DFT results

[PBE+D3(BJ)] monoclinic ordered AlSe0.5S0.5 (P21/m, monoclinic): CBM effective mass = 1.17 m0
[PBE0] alpha-CsCl (Pm-3m), +1% biaxial strain in the (001) plane: calculated bandgap = 7.0 eV [expt.: unstrained CsCl (Pm-3m): band gap 8.3 eV]
[DFT-LDA] monoclinic In2Al5 (C2/m, monoclinic), ε_biax = -1% in the (100) plane: electronic DOS in a window of about ±0.2 eV centered on the Fermi energy = 0.409 states/eV per atom, strain energy = 0.819 meV/atom, direction-averaged in-plane stress σ_ip (positive for tension) = -0.696 GPa
[r2SCAN meta-GGA] orthorhombic HfSi2N4 (Imma, orthorhombic): mass density = 6.909 g/cc, mean nearest-neighbor separation = 1.865 Å, cell length a = 5.822 Å, b lattice parameter = 5.866 Å, c-axis lattice parameter = 8.182 Å, ⟨d_NN⟩ (Hf site, 6-fold coordination) = 2.110 Å
[GGA-PBEsol] θ-TaN, ε_biax = +1% in the (0001) plane (remark: without LO-TO splitting): ω_max(Γ) = 542 cm^-1
[GGA-PBEsol] 21R-SiC (R3m), +1.5% uniaxial strain along [0001]: CBM effective mass = 0.51 m0 [expt.: unstrained SiC (phase not stated): electron mass 0.6 m_e (mean value)]
[GGA-PBE] orthorhombic AuCuSn2 (Pnnm, orthorhombic): E_f = -0.1 eV/atom
[GGA-PBEsol] Nb2CN (R-3m), -2.25% biaxial strain in the (0001) plane: (0001) out-of-plane strain = 2.167 %
[LAK] tetragonal La2YAlO6 (P4/mmm, tetragonal): E_f = -3.4 eV/atom
[GGA-PBE] GeSiN2O (Cm), -3% uniaxial strain along [100], other dimensions held (remark: doubtful): hole conductivity effective mass (directional harmonic mean) = 4.308 m0
[PET-OMat-S (machine-learned potential)] AlSb (I-4m2): E − E_WZ = 233.6 meV/atom
[PET-OMat-S (machine-learned potential)] cubic Mg (Im-3m, cubic): E − E(P63/mmc) = 19.89 meV/atom
[GGA-PBEsol] h-MgO (P63/mmc), at 16 GPa: cell length a = 3.375 Å, c-axis lattice parameter = 4.067 Å, mass density = 3.337 g/cc, mean nearest-neighbor separation = 1.948 Å, d_min(O–first shell) = 1.948 Å, maximum distance from O to its first-shell neighbors = 2.033 Å [expt.: MgO (magnesia, Fm-3m) at ambient pressure: density 3.58 g/cm³]
[r2SCAN meta-GGA] ScMnCo (Imma) (remark: not the ground state): magnetic moment per atom = 0.8 Bohr magnetons per atom
[GGA-PBEsol] zinc-blende AlAs (F-43m, cubic), +3% [001] uniaxial strain: calculated minimum direct band gap = 1.505 eV [expt.: unstrained AlAs (F-43m): smallest direct gap 2.9 eV (300 K)]
[SevenNet-l3i5 (machine-learned potential)] tetragonal NaLaZr2O6 (I-42m, tetragonal) (remark: without LO-TO splitting): ω_max(Γ) = 786 cm^-1
[GGA-PBE] orthorhombic KTiOSe (Pmm2, orthorhombic), ε_biax = +0.75% in the (100) plane: electronic DOS in a window of about ±0.2 eV centered on the Fermi energy = 0.506 states/eV per atom, ⟨v_F⟩ = 1.916 10⁵ m/s, spin polarization P close to the Fermi level = 96.65 %, largest local spin magnetic moment μ_spin = 0.815 μB
[r2SCAN meta-GGA] cubic TiSi2 (Fm-3m, cubic): electronic DOS in a window of about ±0.2 eV centered on the Fermi energy = 0.675 states/eV per atom, ⟨v_F⟩ = 5.505 10⁵ m/s, spin polarization P close to the Fermi level = 31.06 %, largest local spin magnetic moment μ_spin = 0.594 μB
[PW91] tetragonal rutile SnO2, ε_biax = +2.4% in the (001) plane: calculated minimum direct band gap = 0.772 eV [expt.: unstrained SnO2 (rutile, P42/mnm): band gap 3.54 eV (298 K, direct)]
[DFT-LDA] hexagonal TaW2N3 (P-6m2, hexagonal): electronic DOS in a window of about ±0.2 eV centered on the Fermi energy = 0.404 states/eV per atom
[GGA-PBEsol] TiSiO4 (Cmmm) (remark: without LO-TO splitting): ω_max(Γ) = 849 cm^-1
[r2SCAN meta-GGA] tetragonal SrAl2PbO6 (P4/mmm, tetragonal): cell length a = 3.788 Å, c-axis lattice parameter = 7.479 Å, mass density = 6.882 g/cc, mean nearest-neighbor separation = 2.034 Å
[GGA-PBEsol] tetragonal YInSiMoS8 (I-4m2, tetragonal) (remark: doubtful): electronic DOS in a window of about ±0.4 eV centered on the Fermi energy = 0.294 states/eV per atom
[CHGNet 0.3.0 (machine-learned potential)] orthorhombic Mn2AlO4 (Imma, orthorhombic), ε_biax = +0.5% in the (001) plane: volume per atom = 11 Å^3/atom